With vdW-DF, we obtain for CaPdLiZn (R3m) an E_form of -0.50 eV atom⁻¹.
With r²SCAN, we obtain for MoP2 (C2/m) ((001) plane strained biaxially by -3%) (remark: doubtful: the average over energy may be far from the value at the Fermi level itself, and can even change the other way) a N(E) within ~0.2 eV of E_F of 0.182 states/eV per atom.
With r²SCAN, we obtain for TiCu2Al3 (Pm) an E_form of -0.25 eV atom⁻¹.
With TASK, we obtain for BaMgNF (P4/nmm) a calculated direct band gap of 3.805 eV.
With HSE, we obtain for Mg4RhPd (P4/mmm) a calculated band gap of 0.00 eV.
With SG4, we obtain for Mg5S4Te (I-4m2) a V/N of 24.3 Å3/atom.
Calculations on NaCu2PSe3S (Cm) with GGA-PBEsol (remark: doubtful) yield a mean high-frequency relative permittivity of 9.363 and a n_avg (long-wavelength limit, mean over directions) of 3.060.
Experiment gives TiNiGa (P-62m) a volume of 14.08 Å³/atom (diffraction). Calculations on TiNiGa (P-62m) with HSE yield a V/N of 13.6 Å3/atom.
With r2SCAN+rVV10, we obtain for VInSbF6 (P3) ((0001) plane strained biaxially by -1%) a V/N of 16.2 Å3/atom.
With r²SCAN, we obtain for CsAgAsCl6 (C2) (-0.5% uniaxial strain along [001]) a largest Ag–ligand distance in the first coordination shell of 2.497 Å.
Calculations on Ta2AlC MAX phase (P63/mmc) with r²SCAN yield an E_form of -0.62 eV atom⁻¹.
With PET-OMAD-S (machine-learned potential), we obtain for In2Si (C2/m) an E_form of 0.19 eV atom⁻¹.